{"formula": "ilmenite cobalt(II) titanate", "xc": "rigid-ion Morse (force field)", "volume [Å³/atom]": 10.6, "experiment": "volume = 10.31 Å³/atom (diffraction)"}
{"formula": "AcO6ScTe", "sg": "P312", "case": "(11-20) facet, 8.0 Å film", "xc": "r2SCAN+rVV10", "ionization energy [eV]": 6.83}
{"formula": "Ge2Ir2Sr", "sg": "I4/mmm", "case": "substitutional Ag on the Ir site (Ag_Ir), 1 in 10", "xc": "PBEsol", "substitution energy E_sub [eV]": 1.50}
{"formula": "Y2ScAu2", "sg": "P4/mbm", "case": "(100) surface, 11.9 Å film", "xc": "BLYP", "remark": "doubtful: it includes the strain energy of another functional's geometry", "specific surface energy [J/m²]": 1.18}
{"formula": "Ba3Cr2S6", "sg": "R-3c", "case": "neutral native Ba interstitial (Ba_i), 44-atom cell", "xc": "HSE06", "remark": "not the ground state", "computed largest gap near E_F [eV]": 1.819, "computed energy of the lowest unoccupied state relative to the highest occupied state [eV]": 1.819, "total spin magnetic moment of the cell [μ_B]": 26, "largest single-site spin moment (m_max) [μ_B]": 3.534}
{"formula": "Ag2AuS4V", "sg": "I-42m", "case": "(100) facet, 8.3 Å film", "xc": "PBEsol", "conduction band minimum below the vacuum level [eV]": 5.55}
{"formula": "YSc2In3N6", "sg": "P4mm", "xc": "HSE06", "computed largest gap near E_F [eV]": 1.444, "computed energy of the lowest unoccupied state relative to the highest occupied state [eV]": 1.444}
{"formula": "Ba6InMg2", "sg": "Fmmm", "case": "(100) facet, 12.1 Å film", "xc": "vdW-DF", "electronic density of states near the Fermi level (within about 0.2 eV) [states/eV per atom]": 0.971}